When ordered GeS₀.₂₅Se₀.₇₅ in P4/mmm is calculated with SevenNet-l3i5 (machine-learned potential), the mean atomic volume is 22.3 Å³ per atom. We ran PBEsol+U on WMoO6 in Fm-3m (+2% biaxial strain in the (001) plane) and found that its energy relative to the unstrained structure is 17.27 meV atom⁻¹ and its average in-plane stress (σxx + σyy)/2 (tensile > 0) is 10.57 GPa. We ran HSE06@PBE on cadmium chloride (CdCl₂) in R-3m (+2% biaxial strain in the (0001) plane, other dimensions held) and found that its calculated min. direct gap is 4.740 eV. When unstrained CdCl2 (R-3m) is measured, the band gap is 6.4 eV (single crystal, near-normal-incidence reflectance). We ran GGA-PBE on B1 rubidium fluoride and found that its static dielectric constant κ is 7.3. Measurements on RbF (Fm-3m) find a static permittivity of 6.48 (NaCl type). We ran GGA-PBEsol on MnFe3 in P-6m2 and found that its mean atomic volume is 9.9 Å³ per atom. We ran HSEsol on NaPAsI in P4mm and found that its calculated min. direct gap is 1.909 eV. When PdCo3 in P4/mmm is calculated with GGA-PBEsol, the c-axis unscreened plasma energy is 6.076 eV, the ρ × λ (directional average) is 6.047 10⁻¹⁶ Ω m², the ab-plane ρ × λ is 5.348 10⁻¹⁶ Ω m² and the bulk resistivity × MFP, c direction is 8.189 10⁻¹⁶ Ω m². We ran WC on GaAl3O6 in R32 and found that its calculated band gap is 4.65 eV. In experiments on GaAl3O6 (alloy, R-3c), the band gap is 7.88 eV (film, XPS energy-loss onset).